First-principles data

formula, space group, lab value, functional, remark, result
monoclinic Ga2S3, Cc, "highest zone-centre phonon = 407 cm⁻¹ (powder, Raman scattering)", r2SCAN meta-GGA, without LO-TO splitting, top optical phonon 405 cm-1
Ba3SiO, P63/m, "Ba3SiO (orthorhombic inverse perovskite, Pnma): band gap = 0.62 eV (ceramic, 300 K, diffuse reflectance)", HSE06 hybrid DFT, -, calculated band gap 1.14 eV
lithium thioindate, "Cmmm, no. 65", -, r2SCAN meta-GGA, -, net moment 0.00 μB/atom
Th2PaPt4, P1, -, r2SCAN meta-GGA, -, volume 22.1 Å³/atom